DFT results

alpha-B6O; RPBE; isotropic shear modulus: 203 GPa; isotropic Young's modulus: 466 GPa; isotropic Poisson's ratio: 0.145; elastic constant C11: 566 GPa; elastic constant C12: 117 GPa; elastic constant C13: 45.8 GPa; vs lab value: shear modulus = 206 GPa (polycrystal), Young's modulus = 470 GPa (ceramic, 298 K, with <1% boron, extrapolated to zero porosity)
CdSiP2 (space group I-42d); r2SCAN+rVV10; volume: 21.1 Å³/atom
Al2Ca3Si3O12 (space group Ia-3d); DFT (LDA); lattice constant a: 11.713 Å; vs lab value: a = 11.82 Å (grossularite garnet)
VLaI5O16 (space group P2_1/c); DFT-r2SCAN; cohesive energy: 3.66 eV per atom
TaCl4 (space group C2/m); vdW-DF2; lattice constant a: 12.116 Å; lattice constant b: 6.987 Å; lattice constant c: 8.330 Å; cell angle β: 131.55 degrees; vs lab value: a = 11.898, b = 6.775, c = 8.145 Å (diffraction cell quoted from ICSD 402406, on the paper's own axes)
alpha-Bi2Se3; revTPSS; elastic constant C33: 14.6 GPa; elastic constant C44: 10.7 GPa; elastic constant C66: 25.2 GPa
AgYbGe (space group P-62m); DFT (LDA); elastic constant C33: 122 GPa; elastic constant C44: 60.1 GPa; elastic constant C66: 37.9 GPa; vs lab value: C33 = 39.7 GPa (ZrNiAl type, single crystal, 4.2 K, ultrasonic phase comparison), C44 = 34.4 GPa (hexagonal, single crystal, 4.2 K, zero field, ultrasonic phase comparison), C66 = 25 GPa (ZrNiAl type, single crystal, 4.2 K, ultrasonic phase comparison)
CuSr2O2Br2 (space group I4/mmm); DFT-HSE06; calculated band gap: 2.69 eV